First-principles data

Calculations on rhombohedral ordered Sc0.625Al0.375N [R-3m] (-1.5% uniaxial deformation along [1-100]) with PBEsol yield a cell volume per atom of 10.0 Å³ per atom. Calculations on Sn4GeC3 [P-43m] with PET-OMAD-S (machine-learned potential) yield a cell volume per atom of 18.7 Å³ per atom. With r2SCAN, we obtain for tetragonal LiCu3 [I4/mmm] a cell volume per atom of 11.6 Å³ per atom. With PBE, we obtain for cubic Fe7Ni [Im-3m] ((111) plane strained biaxially by +0.8%) a cell volume per atom of 11.8 Å³ per atom. Calculations on hexagonal AlB2P3 [P-6m2] with PBE+D3(BJ) yield a cell volume per atom of 15.4 Å³ per atom. With Stillinger-Weber (force field), we obtain for trigonal ordered Hg0.375Zn0.625S [P3m1] ((0001) plane strained biaxially by +3%) a cell volume per atom of 22.3 Å³ per atom. When unstrained ZrN (Fm-3m) is measured, the volume is 11.99 Å³/atom (diffraction). With PBE, we obtain for ZrN [P63/mmc] (-1% biaxial strain in the (0001) plane) a cell volume per atom of 12.0 Å³ per atom. Calculations on Mg3Cu2O5 [I4/mmm] with PBE yield a cell volume per atom of 9.7 Å³ per atom. As measured, unstrained MnV2O6 (C2/m) has a volume of 11.39 Å³/atom (diffraction). Calculations on brannerite-type MnV2O6 [C2/m] ((010) plane strained biaxially by -1%) with PET-OMat-S (machine-learned potential) yield a cell volume per atom of 11.7 Å³ per atom. With PBE, we obtain for CdZn5O6 [Cm] (+2.4% biaxial strain in the (100) plane) a cell volume per atom of 13.3 Å³ per atom. Measurements on SrZrO3 (Pnma) find a volume of 13.79 Å³/atom (diffraction). Calculations on cubic SrZrO3 [Pm-3m] with PBE yield a cell volume per atom of 14.6 Å³ per atom. Calculations on Ni3Pd [Fm-3m] (at 5 GPa) with PBEsol yield a cell volume per atom of 11.4 Å³ per atom.